Simulation summary

copper oxoselenite (Cu<sub>2</sub>O(SeO<sub>3</sub>)) (P2<sub>1</sub>/c); r2SCAN+U; largest atomic moment 0.69 μB; magnetisation 0.00 T; lead of parallel spins over the best other order -6 meV per magnetic atom [observed: Cu2O(SeO3) (P213): net moment 0.143 μB/atom (at 2 K, by SQUID magnetometry, on a single crystal); Cu2O(SeO3) (cubic chiral, P213): ordered moment 0.92 μB (for Cu, 20 K, neutron powder diffraction)]
V2O (P42/mnm); r2SCAN; largest atomic moment 1.18 μB; magnetisation 0.00 T; size of the spin polarisation at Fermi level 0.00 %; lead of parallel spins over the best other order -50 meV per magnetic atom
tetragonal Ba2YCu3O6 (P4/mmm); r2SCAN+U; largest atomic moment 0.59 μB; magnetisation 0.00 T; lead of parallel spins over the best other order -173 meV per magnetic atom [observed: ordered moment 0.64 μB (for Cu, low temperature, neutron diffraction)]
double perovskite MnCoLu<sub>2</sub>O<sub>6</sub>; r2SCAN+U; largest atomic moment 2.72 μB; magnetisation 0.66 T; lead of parallel spins over the best other order 6 meV per magnetic atom [observed: saturation moment per atom 0.6 μB (monoclinic double perovskite, ceramic, in a saturating field, 0.5 K, pulsed-field extraction magnetometry)]
V<sub>3</sub>SiB<sub>6</sub>O<sub>12</sub>NI (I-4c2); r2SCAN+U (remark: the magnetic order is undecided); largest atomic moment 2.27 μB; magnetisation 0.00 T; lead of parallel spins over the best other order 0.0 meV per magnetic atom
AlRh<sub>3</sub>Fe<sub>2</sub> (P-3m1); r2SCAN; largest atomic moment 3.41 μB; magnetisation 1.30 T; size of the spin polarisation at Fermi level 77 %; lead of parallel spins over the best other order 7 meV per magnetic atom
Al<sub>3</sub>MnSi<sub>2</sub>As<sub>3</sub>Se (R3m); HSE06; largest atomic moment 4.36 μB; magnetisation 0.00 T; lead of parallel spins over the best other order -51 meV per magnetic atom
CoZn<sub>7</sub>Te<sub>8</sub> (F-43m); r2SCAN+rVV10; largest atomic moment 2.32 μB; magnetisation 0.00 T; lead of parallel spins over the best other order -38 meV per magnetic atom
La2Cu2O5 (Pna21); r2SCAN+U (remark: the magnetic order is undecided); largest atomic moment 0.65 μB; magnetisation 0.17 T; lead of parallel spins over the best other order 0.0 meV per magnetic atom
Fe2Mo3O8 (P63mc); r2SCAN+U; largest atomic moment 3.45 μB; magnetisation 0.00 T; lead of parallel spins over the best other order -8.3 meV per magnetic atom [observed: ordered moment 4.61 μB (hexagonal polar, for Fe, 1.7 K, neutron powder diffraction)]
KMn4GeAs2 (P4/mmm); r2SCAN; largest atomic moment 3.86 μB; magnetisation 0.00 T; size of the spin polarisation at Fermi level 0.00 %; lead of parallel spins over the best other order -229 meV per magnetic atom
Be<sub>2</sub>CuO<sub>3</sub> (P4<sub>2</sub>/mmc); r2SCAN+U; largest atomic moment 0.66 μB; magnetisation 0.00 T; lead of parallel spins over the best other order -3 meV per magnetic atom
FeMn<sub>3</sub>S<sub>4</sub> (P-3m1); r2SCAN; largest atomic moment 4.21 μB; magnetisation 0.09 T
ScV(BO3)2 (R-3); r2SCAN (remark: the magnetic order is undecided); largest atomic moment 1.58 μB; magnetisation 0.25 T; lead of parallel spins over the best other order 0.0 meV per magnetic atom
PtNi<sub>4</sub>Co<sub>4</sub> (I4/mmm); r2SCAN; largest atomic moment 2.02 μB; magnetisation 1.24 T; size of the spin polarisation at Fermi level 66 %; lead of parallel spins over the best other order 80 meV per magnetic atom
Cr<sub>19</sub>NdO<sub>48</sub> (P1); r2SCAN+U (remark: 4f moments left out); largest atomic moment 2.31 μB; magnetisation 0.04 T; lead of parallel spins over the best other order -17 meV per magnetic atom